Calculated properties

Compound, Space group, Case, Theory, Remark, Result, experiment
BaSb2O6, "P4/mmm, no. 123", ε_biax = +1% in the (001) plane, HSE, -, average volume per atom 14.0 A^3/atom, "unstrained BaSb2O6 (P-31m): volume = 15.59 Å³/atom (294 K, diffraction)"
MgTi2B6, "P6/mmm, no. 191", -, HSE, -, bulk modulus 230 GPa, -
Ca4Pd4MgZn, "C2/m, no. 12", -, r²SCAN, -, density of states N(E) averaged over approximately EF ± 0.2 eV 0.387 states/eV per atom, -
PtBr2ClI, C2/m, -, PET-OMAD-S+D3(BJ) (machine-learned potential), -, Hill-averaged shear modulus GH 18.38 GPa; polycrystalline Young's modulus (Hill) 46.89 GPa; maximum zone-centre phonon frequency ω_max of the modelled cell 285.4 cm⁻¹; energy relative to the composition-weighted average of PtCl3I and PtBr3I in their C2/m forms 9.672 meV atom⁻¹; VRH Poisson's ratio 0.276, -
MnFeCoSn, "Pmmm, no. 47", in the unit cell of MnCoRuSn, r²SCAN, -, density of states N(E) averaged over approximately EF ± 0.2 eV 0.762 states/eV per atom; average Fermi velocity 2.973 10⁵ m/s; spin polarization ratio near the Fermi energy -49.10 %; maximum site-projected spin moment 3.661 μB, -
Cu2PbSTeSe, P21, -, r2SCAN+SOC, -, density of states N(E) averaged over approximately EF ± 0.4 eV 0.657 states/eV per atom, -
InGa5As3Sb3, "P3m1, no. 156", ε_biax = +1.6% in the (0001) plane, r²SCAN, -, calculated band-gap energy 0.00 eV, -
Ru5Pb3, "Cmmm, no. 65", -, r²SCAN, -, net magnetization 0.47 μB/atom, -
WN, "P-62m, no. 189", in the unit cell of TaN, GGA-PBEsol, -, "density of states N(E) averaged over approximately EF ± 0.2 eV 0.943 states/eV per atom; orientationally averaged unscreened plasma frequency 5.037 eV; ωp (basal plane) 5.148 eV; ħω_p,c 4.808 eV; direction-averaged ρλ 7.713 10⁻¹⁶ Ω m²; resistivity–mean free path product in the basal plane 8.023 10⁻¹⁶ Ω m²", -
Mg2HgZnSe4, "I-42m, no. 121", -, PET-MAD-S 1.6+D3(BJ) (machine-learned potential), -, formation energy per atom -1.00 eV/atom, -
Pb4ZnS4Te, "Imm2, no. 44", -, r2SCAN+SOC, doubtful: the gap is so narrow that the bands may be crossed or inverted, calculated band-gap energy 0.12 eV, -
Sn4SSe2Te, "P2/m, no. 10", in the unit cell of Pb4SSe2Te, SevenNet-0 (machine-learned potential), -, minimum optical phonon frequency ω_min at the Γ point (imaginary modes negative) -81.04 cm⁻¹, -
HfSnO4, "Cmmm, no. 65", -, DFT-LDA, doubtful: it includes the strain energy of another functional's geometry, formation energy per atom -2.92 eV/atom, -
B2AsN, "P-4m2, no. 115", -, vdW-DF3-opt2, -, average volume per atom 9.6 A^3/atom, -
YPt5, F-43m, -, BLYP, -, density of states N(E) averaged over approximately EF ± 0.2 eV 0.978 states/eV per atom, -
Cd5HgSe2Te4, "C2, no. 5", -, optB88-vdW, doubtful: it includes the strain energy of another functional's geometry, energy relative to the composition-weighted average of Hg3SeTe2 and Cd3SeTe2 in their I-4m2 forms 5.011 meV atom⁻¹, -
V2W3C5, Amm2, -, HSE, doubtful: it includes the strain energy of another functional's geometry, formation energy per atom -0.14 eV/atom, -
Zr2Ti3VO2, "Imm2, no. 44", -1.2% uniaxial strain parallel to [010], MGGAC, -, calculated band-gap energy 0.00 eV, -
rock-salt ZnTe, "Fm-3m, no. 225", -, GGA-PBEsol, -, average volume per atom 22.5 A^3/atom, ZnTe (F-43m): volume = 28.22 Å³/atom (diffraction)
KGeO6I, "P312, no. 149", -, r²SCAN, -, average volume per atom 14.7 A^3/atom, -
RbAg2H3, "Immm, no. 71", -, LMBJ, -, calculated band-gap energy 2.38 eV, -
Rb2K3AuO2Te, "Pmm2, no. 25", -, SevenNet-0 (machine-learned potential), -, formation energy per atom -1.09 eV/atom, -
Zn2SiO4-III, Pnma, +1.5% shear strain between [001] and [010], HSE, -, calculated minimum direct band gap 4.659 eV; elastic strain energy 0.393 meV atom⁻¹; σ_shear 0.673 GPa, "unstrained Zn2SiO4 (willemite, R-3): band gap = 5.4 eV"
TeAsCl, P63mc, +1.2% uniaxial strain along [1-100], PET-MAD-S 1.6+D3(BJ) (machine-learned potential), -, minimum optical phonon frequency ω_min at the Γ point (imaginary modes negative) 27.21 cm⁻¹, -